Calculated properties

| Crystal | Symmetry | System | Theory | Remark | Ionization potential [eV] | lab value |
|---|---|---|---|---|---|---|
| cubic SnTe | - | (110) slab, slab thickness = 9.1 Å | HSE06 hybrid DFT | - | 4.74 | - |
| GaSb | - | (110) slab, slab thickness = 17.3 Å | PBEsol+D3 | - | 4.50 | ionisation energy 4.79 eV (single crystal, (110) face, 1x1 surface) |
| CGeSiSn | P3m1, no. 156 | (11-20) slab, slab thickness = 7.4 Å | GGA-PBEsol | - | 4.59 | - |
| HfSe$_{4}$Zr | P2$_{1}$/m, no. 11 | free-standing 2D crystal, 2L | GGA-PBE | - | 5.55 | - |
| CsI | - | (110) film, about 11 Å thick | AM05 | - | 4.80 | - |
| Mg$_{5}$S$_{3}$Se$_{2}$ | R3m, no. 160 | (11-20) slab, slab thickness = 4.1 Å | rSCAN | - | 6.51 | - |
| Ge$_{3}$Sn | R3m, no. 160 | (11-20) slab, 6.3 Å slab, dangling bonds saturated with H | PBE+D3(BJ) | - | 4.51 | - |
| BiSbSeTe$_{2}$ | R3m, no. 160 | free-standing 2D crystal, 2L | DFT-LDA | doubtful | 5.69 | - |
| Ag$_{3}$CsS$_{2}$ | C2/m, no. 12 | (100) slab, slab thickness = 14.6 Å | DFT-LDA | - | 4.20 | - |
| Cs$_{2}$O | Pnnm, no. 58 | (001) slab, slab thickness = 10.5 Å | GGA-PBEsol | - | 1.67 | - |
| β-GaS | P63/mmc | sheet, 2 layers | DFT-LDA | - | 6.18 | GaS (P63/mmc): ionisation energy 6.5 eV (ultraviolet photoemission in ultrahigh vacuum) |
| BN | - | substitutional C on the N site in a sheet, x_C = 6.25% | GGA-PBE | - | 5.52 | - |
| InS | P63/mmc | sheet, 2 layers | PBE+D3(BJ) | - | 6.13 | - |
| AgAlSSe | Cc | (010) surface, 4.1 Å film | DFT-LDA | - | 6.32 | - |
| galena (PbS) | Fm-3m | (001) surface, 6.0 Å film | r2SCAN meta-GGA | - | 4.66 | PbS (Fm-3m): ionisation energy 5 eV (photoemission threshold) |
| NaCl-type AgCl | - | (110) slab, slab thickness = 9.6 Å | GGA-PBEsol | - | 5.46 | AgCl (Fm-3m): ionisation energy 7.55 eV (UPS) |
| CaCl2 | - | (111) film, about 8 Å thick, with Br for the outermost Cl | PBE+D3 | - | 7.40 | - |
| AgTeTl | Pnma, no. 62 | (010) slab, slab thickness = 4.9 Å | HSE06@PBE | - | 4.17 | - |
| Pd$_{2}$Se$_{3}$Te | P2$_{1}$, no. 4 | free-standing 2D crystal, 1-layer-thick film | r2SCAN meta-GGA | doubtful | 5.39 | - |
| alpha-GeSe | - | free-standing 2D crystal, 2L | rev-vdW-DF2 | - | 4.70 | GeSe (orthorhombic layered, Pnma): ionisation energy 5.48 eV (XPS) |
| Br$_{2}$Na$_{4}$O | I4/mmm, no. 139 | (001) slab, slab thickness = 21.8 Å | HSE06@PBE | doubtful: the cell may not be fully relaxed | 5.41 | - |
| wurtzite InN | P63mc | (10-10) surface, 6.1 Å film | r2SCAN meta-GGA | - | 5.27 | - |
| SnSiO4 | P21/c | (010) surface, 9.1 Å film | PBEsol+D3 | - | 7.64 | - |
| monoclinic Ga$_{2}$O$_{3}$ | - | (100) slab, slab thickness = 6.0 Å | PBE0@PBE | - | 8.79 | - |